{"formula": "B1 CTi", "case": "+1.12% [110]/[001] shear strain", "xc": "PBE", "calculated band gap Eg [eV]": 0.00}
{"formula": "rock salt SeSr", "xc": "HSE06@PBE", "calculated band gap Eg [eV]": 3.08, "measured": "band gap 3.81 eV (NaCl type, single crystal, 2 K, indirect, X conduction band to Γ valence band)"}
{"formula": "Ba2MgWSe6", "sg": "Fm-3m", "xc": "LDA", "calculated band gap Eg [eV]": 0.00}
{"formula": "D022 NbPd3", "sg": "I4/mmm, #139", "case": "+2.4% [001]/[110] shear strain", "xc": "BLYP", "calculated band gap Eg [eV]": 0.00}
{"formula": "GaBAs2", "sg": "P-4m2", "case": "+1.2% biaxial strain in the (001) plane", "xc": "HSE06", "calculated band gap Eg [eV]": 1.38}
{"formula": "SbTi3", "sg": "P6_3/mmc, #194", "xc": "r2SCAN+SOC", "calculated band gap Eg [eV]": 0.00, "measured": "SbTi3 (Pm-3n): band gap 0 eV (a metal, no gap)"}
{"formula": "Al2PSb", "sg": "P3m1, #156", "case": "-1.5% (0001) biaxial strain", "xc": "GW (G₀W₀@PBE)", "calculated band gap Eg [eV]": 0.95}
{"formula": "YScAlN3", "sg": "P3m1", "case": "-2% biaxial strain in the (0001) plane", "xc": "GW (G₀W₀@PBE)", "calculated band gap Eg [eV]": 0.92}